Computed values

Within DFT-r2SCAN, a neutral Ni-on-Mn antisite (site 2 of 2) in Mn3NiF8 in P2/m (24-atom cell) is found to have a calculated largest energy gap near the Fermi level of 1.815 eV and a calculated highest occupied to lowest unoccupied eigenvalue gap of 1.815 eV. ordered GaTe0.5Se0.5 in P63mc was studied in PBE+D3, where its calculated largest energy gap near the Fermi level equals 0.330 eV and its calculated highest occupied to lowest unoccupied eigenvalue gap equals 0.330 eV. Experimentally, GaTe0.5Se0.5 (alloy, monoclinic, C2/m) has a band gap of 1.8 eV (nanostructure, photoluminescence). Within r2SCAN+D3(BJ)-ATM, ordered MgZnSi0.5Ge0.5S4 in C2/m is found to have a calculated largest energy gap near the Fermi level of 0.263 eV and a calculated highest occupied to lowest unoccupied eigenvalue gap of 0.263 eV. La_Zr (site 1 of 2) in ordered Hf0.25Zr0.75O2 in P-4m2 (16.7% La doping) was studied in DFT-HSE06, where its calculated largest energy gap near the Fermi level equals 5.331 eV and its calculated highest occupied to lowest unoccupied eigenvalue gap equals 0.000 eV.